Crystal & Symmetry & Case & Method & Remark & Mean atomic volume [Å³ per atom] & observed \\
\hline
Au-Cu compound AuCu$_{3}$ & I4/mmm & - & EAM (force field) & - & 13.2 & AuCu3 (Pm-3m): volume 13.08 Å³/atom (diffraction) \\
Sc2InAlN4 & P2/m & - & DFT (PBEsol) & - & 10.9 & - \\
palladium nickel germanide (PdNiGe) & P4/nmm & - & DFT-LDA & - & 13.0 & - \\
MgBeO2 & Pmc21 & - & PET-OMAD-S (machine-learned potential) & - & 9.2 & - \\
chromium monogermanide & P2$_{1}$3 & +1.5% biaxial strain parallel to (001) & MACE-MPA-0 (machine-learned potential) & - & 14.0 & - \\
sodium lead tin chloride (Na$_{2}$PbSnCl$_{6}$) & R3 & - & r2SCAN+SOC & - & 28.9 & - \\
HfCdAg$_{2}$Se$_{2}$Te$_{2}$ & Fmm2 & - & r2SCAN+rVV10 & - & 30.1 & - \\
Mg2Sc2MoWO8 & C2/m & at 5 GPa & r2SCAN meta-GGA & not the ground state & 11.3 & - \\
nickel indium germanide (Ni$_{3}$In$_{2}$Ge) & P6/mmm & - & MACE-MPA-0 (machine-learned potential) & - & 16.5 & - \\
Mg-Mn-Sn compound MgMnSn & P4/nmm & - & PET-OMat-S (machine-learned potential) & - & 20.1 & - \\
PdTlKCl$_{3}$Br & Pm & - & DFT (PBEsol) & - & 30.0 & - \\
BaLuPd2P2 & P-3m1 & - & DFT (PBEsol) & - & 20.4 & - \\